First-principles data

## Nb4VO12 (P1)
r²SCAN+U results
remark: the magnetic order is undecided
largest atomic moment: 0.76 μB
magnetisation: 0.05 T
lead of parallel spins over the best other order: 0.0 meV per magnetic atom

## hexagonal La4MnOS6 (P63mc, #186)
r2SCAN results
largest atomic moment: 4.25 μB
magnetisation: 0.00 T
lead of parallel spins over the best other order: -29 meV per magnetic atom

## hexagonal Fe2Co3Ga (P-62m, #189)
r2SCAN results
largest atomic moment: 2.82 μB
magnetisation: 1.73 T
size of the spin polarisation at Fermi level: 52 %
lead of parallel spins over the best other order: 126 meV per magnetic atom

## infinite-layer SrFeO2 (P4/mmm, #123)
r2SCAN results
largest atomic moment: 3.30 μB
magnetisation: 0.00 T
lead of parallel spins over the best other order: -141 meV per magnetic atom
observed: ordered moment = 3.6 μB (for Fe, at 10 K, by neutron diffraction, on a powder)

## delafossite CuFeO2 (R-3m, #166)
r²SCAN+U+rVV10 results
largest atomic moment: 4.00 μB
magnetisation: 0.00 T
lead of parallel spins over the best other order: -11 meV per magnetic atom
observed: ordered moment = 4.4 μB (delafosite, for Fe), saturation moment per atom = 1.25 μB (delafossite, rhombohedral, powder, in a saturating field, 8 K, pulsed-field magnetization)

## hexagonal ZrMn6Ge6 (P6/mmm, #191)
r2SCAN results
largest atomic moment: 2.44 μB
magnetisation: 0.00 T
size of the spin polarisation at Fermi level: 0.00 %
lead of parallel spins over the best other order: -11 meV per magnetic atom
observed: ordered moment = 2.06 μB (for Mn, 300 K, neutron powder diffraction)

## Cr3S4-type Co3Se4
r²SCAN+rVV10 results
largest atomic moment: 2.04 μB
magnetisation: 0.00 T
size of the spin polarisation at Fermi level: 0.00 %
lead of parallel spins over the best other order: -63 meV per magnetic atom

## tetragonal NaGdPd2F8 (I422, #97)
r2SCAN results
remark: the magnetic order is undecided
largest atomic moment: 6.88 μB
magnetisation: 0.50 T
lead of parallel spins over the best other order: 0.0 meV per magnetic atom